Computed values

Task: estimate the PBEsol result for AlCuLi₂As₂ in R3m, no. 160 (10 GPa).
Answer: (V − V_0)/V_0 -11.45 %

Task: estimate the PBEsol+D3(BJ) result for In₆P₅Sb in Cm, no. 8.
Answer: theoretical bandgap 0.00 eV
As measured, In6P5Sb (alloy, F-43m) has a band gap of 1.03 eV (film, 10 K, fit to optical absorption spectrum).